Calculated properties

When SiS2 (I-42d) is measured, a = 5.42, c = 8.718 Å (X-ray diffraction). When SiS2 (orthorhombic, Ibam) is measured, the density is 2.02 g/cm³. LDA gives tetragonal SiS2 a unit-cell parameter a of 5.368 Å, a c-axis lattice parameter of 8.651 Å, a theoretical density of 2.457 g cm⁻³, an average distance from each atom to its closest neighbor of 2.132 Å, a shortest bond length from S to its first coordination sphere of 2.132 Å and a longest S–neighbour distance in the first coordination sphere of 2.132 Å. PBEsol gives Hf2NbMoN4 (P-6m2) (+0.5% isotropic strain within the (0001) plane) a unit-cell parameter a of 3.014 Å, a c-axis lattice parameter of 10.95 Å, a theoretical density of 11.61 g cm⁻³, an average distance from each atom to its closest neighbor of 2.199 Å, a shortest bond length from Nb to its first coordination sphere of 2.194 Å and a longest Nb–neighbour distance in the first coordination sphere of 2.194 Å.